r2SCAN+rVV10 gives CsUNbO6 (space group P21/c) a calculated density of 5.63 g/cm³, a formation energy ΔE_cp relative to the most competing phases of -23 meV/atom and an energy of cohesion of 6.45 eV atom⁻¹. r2SCAN meta-GGA gives monoclinic Mn3Fe2Se6 (space group C2, No. 5) a calculated E_gap of 0.6 eV. r2SCAN meta-GGA gives cubic YIr2In (space group Fm-3m, No. 225) a shear modulus of 68 GPa and a Young's modulus E of 180 GPa. r2SCAN+rVV10 predicts that monoclinic Sb2S3 (antimony trisulfide) (space group C2, No. 5) has a volume of 26 Å³/atom. Experiment gives Sb2S3 (Pnma) a volume of 24.37 Å³/atom (diffraction). r2SCAN meta-GGA gives cubic TlMnCrCl6 (space group F-43m, No. 216) a volume of 26 Å³/atom. r2SCAN meta-GGA gives Os2ZrSi (space group Fm-3m) (no spin) a calculated density of 13.79 g/cm³ and an energy of cohesion of 7.10 eV atom⁻¹. the RPA on the volume (on PBEsol's orbitals) gives cubic Fr2TeAt6 (space group Fm-3m, No. 225) a V_RPA of 47.49 Å³/atom. r2SCAN+U predicts that monoclinic GaAl2CrO6 (space group Cm, No. 8) has a formation energy of -2.8 eV atom⁻¹. r2SCAN meta-GGA gives hexagonal Hf2Mn3Fe (space group P63/mmc, No. 194) a max. atomic moment of 2.94 μB, a J_s of 0.53 T, a magnitude of the spin polarization at the Fermi level of 1 % and an energy by which FM order is favored over the best competing order of -84 meV per magnetic atom. DFT (PBE) predicts that orthorhombic LiFeAs (lithium iron arsenide) (space group Pnma, No. 62) has a volume of 14 Å³/atom. When LiFeAs (P4/nmm) is measured, the volume is 14.94 Å³/atom (100 K, diffraction). r2SCAN+U gives NaMnFeF7 (space group Imma) a calculated density of 3.07 g/cm³ and a formation energy ΔE_cp relative to the most competing phases of 37 meV/atom. r2SCANh predicts that CuFeO(AsO4) (space group C2/c) has a total magnetic moment per atom of 0.0 μB per atom. DFT (PBE) predicts that monoclinic YSc5Ni2 (space group P21/m, No. 11) has a volume of 22 Å³/atom. r2SCAN meta-GGA gives YNiMn2O6 (space group Pc) a volume of 10 Å³/atom. rev-vdW-DF2 predicts that monoclinic S2N2 (disulfur dinitride) (space group P21/c, No. 14) has a volume of 16 Å³/atom. r2SCAN+rVV10 gives orthorhombic Ni2Se2BrCl (space group Pmm2, No. 25) a formation energy of -0.5 eV atom⁻¹. DFT (PBE) gives ZrTa8S (space group P4/nmm) a formation energy of -0.3 eV atom⁻¹. HSE06 hybrid DFT predicts that BaXeF8 (space group P422) has a volume of 15 Å³/atom. r2SCAN meta-GGA predicts that monoclinic LiGaSi2O6 (space group Cc, No. 9) has a formation energy of -2.6 eV atom⁻¹. r2SCAN meta-GGA predicts that orthorhombic ScZnAl (space group Cmcm, No. 63) has a formation energy of -0.5 eV atom⁻¹. r2SCAN meta-GGA predicts that mottramite (lead copper vanadate hydroxide) has a max. atomic moment of 0.67 μB, a J_s of 0.00 T and an energy by which FM order is favored over the best competing order of -7 meV per magnetic atom. r2SCAN meta-GGA predicts that β-Pb3(PO4)2 (space group R-3m) has a volume of 14 Å³/atom. In experiments on Pb3(PO4)2 (C2/c), the volume is 15.05 Å³/atom (diffraction). r2SCAN meta-GGA predicts that rhombohedral AgReF6 (space group R-3, No. 148) has a volume of 15 Å³/atom. HSE06 hybrid DFT predicts that cubic Hg3S2F2 (space group I213, No. 199) has a calculated E_gap of 3.3 eV. r2SCAN meta-GGA predicts that LiVMoO6 (space group Cm) has a volume of 12 Å³/atom. DFT (PBE) gives chalcopyrite manganese germanium diarsenide a total magnetic moment per atom of 0.0 μB per atom. DFT (PBE) gives rhombohedral LaWN3 (lanthanum tungsten nitride) (space group R-3c, No. 167) (non-spin-polarized) a calculated density of 9.45 g/cm³, an energy of cohesion of 6.66 eV atom⁻¹ and a total DOS at the Fermi energy of 0.16 per eV per atom. r2SCAN+rVV10 gives CsBaBr3 (space group Cmcm) a volume of 42 Å³/atom. r2SCAN meta-GGA predicts that monoclinic Ba4Cu2Fe2O9 (space group C2, No. 5) has a calculated density of 5.61 g/cm³ and an energy of cohesion of 5.04 eV atom⁻¹. r2SCAN meta-GGA gives tetragonal CrAsO4 (chromium arsenate) (space group I41md, No. 109) a calculated E_gap of 0.4 eV. r2SCAN meta-GGA gives tetragonal BaScSb (space group P4/nmm, No. 129) a calculated density of 5.06 g/cm³, a formation energy ΔE_cp relative to the most competing phases of 65 meV/atom, an energy of cohesion of 3.83 eV atom⁻¹ and a total DOS at the Fermi energy of 0.57 per eV per atom. r2SCAN meta-GGA gives orthorhombic ScTc (space group Pmma, No. 51) a formation energy of 0.0 eV atom⁻¹.